Compound & Space group & Case & Theory & Atomic volume [Å^3/atom] & experiment \\
\hline
ordered Sn0.25Si0.25Ge0.5 & #160 & - & GGA-PBE & 25.8 & - \\
3C-SiC & F-43m & - & PET-OMAD-S (machine-learned potential) & 10.3 & volume 10.35 Å³/atom (diffraction) \\
In4Te2SeS & #156 & - & optB86b-vdW & 31.8 & - \\
ordered Zr0.4Ti0.6N & #166 & under 4.5 GPa pressure & GGA-PBEsol & 10.2 & - \\
cesium potassium oxide CsKO & #216 & - & PBE+D3(BJ) & 25.7 & - \\
ordered GeSe0.5Te0.5 & #166 & - & MS2 & 23.5 & - \\
Fe2CoPdNi4 intermetallic & #12 & under uniaxial strain of +1.5% in the [010] direction & EAM (force field) & 11.8 & - \\
MgSn5O6 & P4mm & +0.8% biaxial strain in the (001) plane & PBE+D3(BJ) & 17.5 & - \\
copper thallium selenide Cu2TlSe2 & #139 & biaxially strained by -1.2% in the (100) plane & GGA-PBE & 21.6 & - \\
WAl5 & P6322 & - & WC & 15.2 & - \\
copper tin oxide CuSnO2 & #99 & - & vdW-DF2 & 17.6 & - \\
CuSb2GaTe5 & #156 & biaxially strained by +1.2% in the (0001) plane & PBE+D3(BJ) & 27.0 & - \\
ordered Si0.5Ge0.25Sn0.25 & #156 & biaxially strained by -3% in the (0001) plane & GGA-PBE & 23.7 & - \\
TiCo2Al intermetallic & #123 & under uniaxial strain of -3% in the [001] direction & DFT-LDA & 11.5 & - \\
magnesium iodide MgI2 & #166 & biaxially strained by +1.5% in the (0001) plane & r²SCAN+rVV10 & 35.2 & unstrained MgI2 (P-3m1): volume 34.18 Å³/atom (150 K, diffraction) \\
gallium sulfide Ga2S3 & #44 & - & DFT-LDA & 20.4 & Ga2S3 (Cc): volume 21.34 Å³/atom (294 K, diffraction) \\
titanium niobium molybdenum nitride TiNbMo2N4 & #8 & under 4.5 GPa pressure & MACE-MPA-0 (machine-learned potential) & 10.3 & - \\
Sr2Ag2AsBi & #187 & - & GGA-PBEsol & 26.6 & - \\
cubic PbTiO3 & Pm-3m & started as Pmmm & DFT-LDA & 11.7 & PbTiO3 (P4mm): volume 12.66 Å³/atom (90 K, diffraction) \\
ScInSi2O7 & #5 & - & SevenNet-l3i5 (machine-learned potential) & 12.1 & - \\
Cs2SiF6 & Fm-3m & at 2.5 GPa & r2SCAN meta-GGA & 17.6 & Cs2SiF6 (Fm-3m) at ambient pressure: volume 19.52 Å³/atom (diffraction) \\
Ta6TiSiC4 & #187 & - & GGA-PBE & 13.4 & - \\
titanium carbide Ti3C2 & #160 & biaxially strained by +2% in the (0001) plane & PET-OMat-S (machine-learned potential) & 12.6 & - \\
SnPtS3Se & P3m1 & - & r²SCAN+rVV10 & 21.9 & - \\